Computed values

Formula	Symmetry	Theory	Remark	ΔEf [eV per atom]	measured
tetragonal NdAlGe	I4₁md	B3LYP	-	-0.76	-
alpha-NaVO₃	-	r2SCAN meta-GGA	-	-2.50	formation enthalpy = -1191.6 kJ/mol (monoclinic, 298 K)
Heusler LiPd₂Ge	-	HSEsol	-	-0.72	-
tetragonal MnNi	P4/mmm	LAK	-	-0.37	-
triclinic CuWO₄	P-1	revPBE+D3	-	-1.43	formation enthalpy = -1105 kJ/mol, or -1.9088 eV/atom (298 K)
orthorhombic Cs₂CrO₄	Pnma	r2SCAN meta-GGA	-	-2.17	formation enthalpy = -341.57 kcal/mol (298 K)
B2 ScAu	-	DFT (PBEsol)	-	-0.83	formation enthalpy = -152 kJ/mol
monoclinic Na₂IrO₃	C2/m	revPBE+D3	-	-1.20	-
cubic LuPd₃	Pm-3m	r²SCAN+D4	-	-0.92	-
CsCl-type ScPd	-	PET-OMATPES (a learned potential that was trained on r²SCAN), at its own relaxed structure and not DFT's	-	-0.92	formation enthalpy = -178 kJ/mol (give or take 0.023, by direct synthesis calorimetry)
beta-Ba₂TiO₄	-	RPBE	-	-2.89	formation enthalpy = -2243 kJ/mol (298 K)
C15 TaCo2	Fd-3m	optB88-vdW	-	-0.23	-
L12 TaRh3	Pm-3m	MACE-MPA-0 (a learned potential that was trained on PBE), at its own relaxed structure and not DFT's	-	-0.61	-
CsCuZrS3	Cmcm	revTPSS	-	-1.32	-
orthorhombic Li₂SiO₃	Cmc2₁	rVV10	-	-2.68	formation enthalpy = -1648.1 kJ/mol (298 K)
orthorhombic Ag₂Nb(S₂)(P₂S₆)	Pnma	revTPSS	it relaxed far from the starting structure	-0.37	-
Na3As-type Na₃Sb	-	optB86b-vdW	-	-0.46	formation enthalpy = -47.2 kcal/mol (Na3Bi type, 298 K)
cubic CsPbCl3	Pm-3m	DFT (PBE)	-	-1.56	-
CsCl-type TiRu	-	optB86b-vdW	-	-0.76	formation enthalpy = -154 kJ/mol (calorimetry)
magnesite (MgCO₃)	R-3c	DFT-LDA	-	-2.36	formation enthalpy = -1095.8 kJ/mol (298 K)
Cs₂AgSbCl₆ double perovskite	-	DFT (PBEsol)	-	-1.35	-
cerussite (PbCO₃)	Pnma	vdW-DF-cx	-	-1.45	formation enthalpy = -699.2 kJ/mol (cerussite, 298.15 K)
orthorhombic Tl₂SeO₄	Pnma	DFT (PBEsol)	it relaxed far from the starting structure	-0.83	formation enthalpy = -635.8 kJ/mol (298.15 K, solubility measurements)
orthorhombic MoPt	Pmma	revTPSS	-	-0.34	-
B20 CoSi	-	revPBE+D3	-	-0.83	formation enthalpy = -100.8 kJ/mol (298 K)
monoclinic BaTi₅O₁₁	P2₁/c	BLYP	-	-3.21	-
monoclinic B₄C	Cm	PBE+D3	-	-0.10	B4C (R-3m): formation enthalpy = -17.1 kcal/mol, or -0.148 eV/atom (298 K)
cubic ordered Ba₀.₅Sr₀.₅TiO₃	Fm-3m	BLYP	-	-3.22	-
orthoferrite YbFeO₃	Pnma	revPBE+D3	-	-2.15	-
cubic SrF₂	-	LAK	-	-4.33	formation enthalpy = -1218 kJ/mol (powder, 298 K, precipitation calorimetry)
orthorhombic ScSI	Pmmn	rev-vdW-DF2	-	-1.71	-
LaRhO3	Pnma	r2SCAN meta-GGA	-	-2.39	-